HSE06@PBE predicts that Ge13Si3 (Cm) (-1.5% uniaxial strain along [010]) has a calculated band-gap energy of 0.65 eV.
DFT (PBE) gives HfN3NbZr (P3m1) (+0.5% biaxial strain in the (0001) plane) a N(E) within ~0.2 eV of EF of 0.367 states/eV per atom, an E_strained − E_unstrained of 0.794 meV/atom and an avg. in-plane stress (+ = tension) of 2.163 GPa.
PET-OMat-S (machine-learned potential) predicts that Ge2SnTe3 (P1) (P1 order with 50% unlike pairs) has a volume of 30.1 Å³ per atom.
r2SCAN+rVV10 predicts that CHf4N3 (C2/m) (started as C2/m (form 2)) has a N(E) within ~0.4 eV of EF of 0.236 states/eV per atom.
LDA (VWN)+SOC predicts that diamond cubic Sn (-1.6% uniaxial strain along [001]) has a N(E) within ~0.2 eV of EF of 0.105 states/eV per atom.
MACE-MPA-0 (machine-learned potential) gives stannite-type Cu2S4SnZn an energy difference ΔE with respect to the I-4 phase of -0.34 meV/atom.
DFT (PBEsol) gives N8Si3Zr3 (R-3m) an ε(0) of 31.2.
PBE+D3(BJ) gives Hf3S8V (P2/m) (-2% uniaxial strain along [010]) a magnetization M of 0.08 μB per atom.
DFT (PBEsol) gives LuMgO4Sc (I4mm) (remark: without LO-TO splitting) an ω_max(Γ) of 901 1/cm.
PET-OMat-S (machine-learned potential) predicts that S3SeZn4 (P3m1) (+2% uniaxial strain along [11-20]) has an E_strained − E_unstrained of 2.165 meV/atom and a longitudinal stress in uniaxial tension (+) or compression (−) of 1.627 GPa.
r2SCAN+D3(BJ) gives calcite BLuO3 a directional harmonic mean hole mass ⟨1/mh*⟩⁻¹ of 1.329 mₑ.
r2SCAN meta-GGA predicts that NiPtSi2 (P4mm) (+3% uniaxial strain along [100], other dimensions held) has a ⟨dNN⟩ of 2.355 angstrom, a shortest Ni nearest-neighbour distance of 2.309 angstrom and a longest center-to-vertex distance in the Ni coordination polyhedron of 2.864 angstrom.
HSE06@PBE gives a nanosheet of Br6GaSb (+6% biaxial strain in its plane) an IP of 7.52 eV.
DFT (PBEsol) predicts that CHf2N4Zr3 (R-3m) has a volume of 11.8 Å³ per atom.
r2SCAN meta-GGA predicts that CSi (I-4m2) has a volume of 10.7 Å³ per atom. When CSi (27-layer polytype, R3m) is measured, the volume is 10.34 Å³/atom (diffraction).
DFT (PBEsol) predicts that Ni2Pd (Immm) has a volume of 11.9 Å³ per atom.
DFT (PBE) predicts that Ge2MgO6Te (Fm-3m) has a formation energy per atom of -1.14 eV atom⁻¹.
PBE+D3(BJ) predicts that In2Te6Zn3 (P3m1) has a frequency of the lowest Γ-point optical mode (negative values denote imaginary frequencies) of 14.73 1/cm.
DFT (PBEsol) gives C5Pb2Sn3 (C2) a volume of 17.3 Å³ per atom.
WC predicts that CdF4Sr (P4/mmm) has a calculated minimum direct band gap of 4.197 eV.
SevenNet-0 (machine-learned potential) gives InO7ScSi2 (C2) a compression modulus of 150 GPa.
PET-OMAD-S (machine-learned potential) gives Ba2ZrSnO6 (Fm-3m) (+1.5% uniaxial strain along [111]) an E_strained − E_unstrained of 2.105 meV/atom and a longitudinal stress in uniaxial tension (+) or compression (−) of 3.132 GPa.
BLYP predicts that Cu2GaIN2 (I-4m2) has a compression modulus of 92 GPa.
r2SCAN meta-GGA gives La3Sc (Imm2) (-2.4% uniaxial strain along [010]) (remark: doubtful: the average over energy may be far from the value at the Fermi level itself, and can even change the other way) a N(E) within ~0.2 eV of EF of 1.660 states/eV per atom.